Computed values

compound	space group	system	measured	functional	remark	result
CsBrI2	R-3m	-	-	OFR2	-	theoretical band-gap energy 1.67 eV
monoclinic ordered Al$_{0.4}$In$_{0.2}$Ga$_{0.4}$As	Cm	-	-	HISS	-	V/N 23.5 A^3/atom
CsAlTe2	Ama2	-	-	EV93	-	direction-averaged optical dielectric constant 4.020; orientationally averaged refractive index in the long-wavelength limit 2.005
tetragonal HfIr$_{4}$Al$_{3}$	P4/mmm	-	-	r2SCAN	-	average DOS within approximately ±0.2 eV of the Fermi level 0.229 states/eV per atom
rhombohedral AgGaSe$_{2}$	R$\bar{3}$m	-	AgGaSe2 (I-42d): volume = 24.26 Å³/atom (diffraction)	r2SCAN	-	V/N 23.9 A^3/atom
rhombohedral La$_{2}$FeNiO$_{6}$	R$\bar{3}$	-	-	r2SCAN	doubtful	bulk elastic modulus 181 GPa
MnCu2SnTe3Se	Cm	-	-	PBEsol	-	V/N 26.7 A^3/atom
Mg2CdZnO4	R-3m	at 10 GPa	-	r2SCAN	-	unit cell dimension a 3.012 Å; cell length c 29.94 Å; ρ 6.148 g/cc; average nearest-neighbor distance ⟨d$_{NN}$⟩ 2.109 Å; shortest Zn–neighbor distance in the first coordination shell 2.123 Å; distance from zinc to the furthest atom in its first coordination sphere 2.123 Å
triclinic GaFeN$_{8}$	P$\bar{1}$	-	-	PBEsol+DMFT	-	largest long-lived d-shell local moment in the paramagnetic state 0.160 μB; largest instantaneous d-electron local moment 1.337 μB; mass enhancement factor 1.150
rhombohedral HgCd$_{2}$S$_{2}$Se	R3m	-	-	HSE06	-	theoretical direct gap E$_{g}$,dir 0.934 eV
trigonal Sc$_{2}$O$_{2}$S	P$\bar{3}$m1	-	-	LDA	-	directional harmonic mean hole mass ⟨1/m$_{h}$*⟩⁻¹ 0.693 m0
tetragonal MgY$_{2}$ScAs	P4/mmm	-	-	WC	-	average DOS within approximately ±0.2 eV of the Fermi level 1.207 states/eV per atom
monoclinic ordered Sr$_{0.5}$Ca$_{0.5}$O$_{2}$	C2	+1.5% biaxial strain in the (001) plane	-	PET-OMat-S (machine-learned potential)	-	lowest Γ-point phonon frequency excluding acoustic modes (imaginary reported as negative) 124.9 cm-1; average lattice thermal conductivity at 300 K 4.231 W m-1 K-1; directionally averaged lattice thermal conductivity at 300 K without isotope scattering 4.245 W m-1 K-1
Ag2In2SeS3	C2	+1.5% biaxial strain in the (001) plane	-	PBEsol	-	V/N 24.9 A^3/atom
monoclinic RbKTe$_{5}$	Cm	-	-	r2SCAN	-	lowest Γ-point phonon frequency excluding acoustic modes (imaginary reported as negative) 46.30 cm-1
cubic ordered Ta$_{0.5}$Nb$_{0.5}$W	Fm$\bar{3}$m	-	-	LAK	-	theoretical band-gap energy 0.00 eV